Simulation summary

crystal & symmetry & functional & remark & result & measured \\
\hline
Al₂Si₂O₇ & C2/c & r²SCAN & - & magnetic moment per atom 0.0 μ_B/atom & - \\
HfMnP & Pnma & r²SCAN & - & magnetic moment per atom 0.7 μ_B/atom & saturation moment per atom 0.6667 μB (orthorhombic TiNiSi-type, 2 K, magnetometry) \\
SmMnO3 & Pnma & PBEsol+DMFT at 600 K & 4f levels left out; 4f moments left out & magnetic-ion share of the DMFT DOS at the gap edge where that share is smaller (0 if gapless or if a wide band sets the gap) 63 %; site-averaged persistent magnetic moment μ_Mn in DMFT 3.87 μ_B & - \\
ditungsten boride & I4/m & PBEsol+DMFT at 600 K with a fixed double counting & - & magnetic-ion share of the DMFT DOS at the gap edge where that share is smaller (0 if gapless or if a wide band sets the gap) 0.00 % & - \\
Ti₄MoCo & Cmmm & r²SCAN & - & magnetic moment per atom 0.5 μ_B/atom & - \\
CdZn₄S₅ (011̄1) surface & P3m1 & r²SCAN & may be polar & surface energy per unit area 0.6 J/m2 & - \\
NdAu₃In₃ (013) surface & Pmmn & r²SCAN & - & surface energy per unit area 0.8 J/m2 & - \\
Zr2AuBe2 & P4/mbm & r²SCAN & - & magnetic moment per atom 0.0 μ_B/atom & - \\
Ca₃P₁₄ & P2₁/c & r²SCAN & - & volume 23 A^3/atom & - \\
Ho3CuGeS7 & P63 & r²SCAN & - & E_f -1.7 eV/atom & - \\
Ag₂CdGeTe₂Se₂ & C2 & HSE06 & - & calculated band gap 1.0 eV & - \\
FeB-type LaCu & - & r²SCAN & - & E_f -0.2 eV/atom & - \\
ScAlTe₃ & Cmc2₁ & r²SCAN+rVV10 & - & E_f -1.0 eV/atom & - \\
AsTeSe₂ & P1 & diffusion Monte Carlo on cohesion (with LDA's fixed nodes, against r²SCAN) & - & DMC correction to the cohesive energy -0.02 eV/atom & - \\
Bi2Fe2Al2O9 & Pbam & r²SCAN+U & - & magnetic moment per atom 0.0 μ_B/atom & - \\
CaGeN (110) surface & P4/nmm & r²SCAN+rVV10 & - & surface energy per unit area 0.7 J/m2 & - \\